DFT results

YAgSn (F-43m, #216) by HSE → calculated electronic band gap 0.00 eV
body-centered cubic sulphur hexafluoride, at 8 GPa by PBEsol+D3(BJ) → calculated electronic band gap 5.89 eV
AlB2-type manganese diboride, -0.75% uniaxial strain along [1-100] by LDA → calculated electronic band gap 0.00 eV; vs observed: unstrained MnB2 (P6/mmm): band gap 0 eV (a metal, no gap)
3R-molybdenum diselenide by r²SCAN+rVV10 → calculated electronic band gap 1.00 eV; vs observed: MoSe2 (R3m): optical gap 1.54 eV (nanostructure, 1 layer, photoluminescence)
LaO₂ (I4/mmm, #139) by LDA → calculated electronic band gap 0.00 eV
tetragonal barium molybdate by RS-DDH → calculated electronic band gap 6.73 eV; vs observed: optical gap 4.47 eV (scheelite, powder, ball-milled 30 min at 850 rpm, crystallite size 27 nm, UV-Vis absorption)
LiSrN (P4₂/mmc, #131) by evGW0@r²SCAN → calculated electronic band gap 1.00 eV
bismuth oxysulfide (Pnnm, #58) by HSE → calculated electronic band gap 1.60 eV
W₂TiSi₂C₅ (R3m, #160), +3% uniaxial strain along [0001] by MS1 → calculated electronic band gap 0.00 eV
Pb3SnS4 (C2/m) by HSE → calculated electronic band gap 0.60 eV
ordered PbSe₀.₅Te₀.₅ (Pmm2, #25) by GGA-PBEsol (remark: doubtful: the gap is so narrow that the bands may be crossed or inverted) → calculated electronic band gap 0.13 eV; vs observed: PbSe0.5Te0.5 (alloy, Fm-3m): band gap 0.3 eV (300 K, optical gap)
ZrAgAl (P-6m2, #187), +1.5% uniaxial strain along [0001], other dimensions held by GGA-PBEsol → calculated electronic band gap 0.00 eV
Ga7PAs6 (R3m) by HISS → calculated electronic band gap 1.89 eV
La3ZnCd (Cmcm) by WC → calculated electronic band gap 0.00 eV
hexagonal close-packed magnesium metal, -1.2% uniaxial strain along [11-20] by HSE → calculated electronic band gap 0.00 eV; vs observed: unstrained Mg (hex, P63/mmc): band gap 0 eV (a metal, no gap)
BaSrHf₂O₆ (R3, #146), at 10 GPa by GGA-PBEsol → calculated electronic band gap 4.57 eV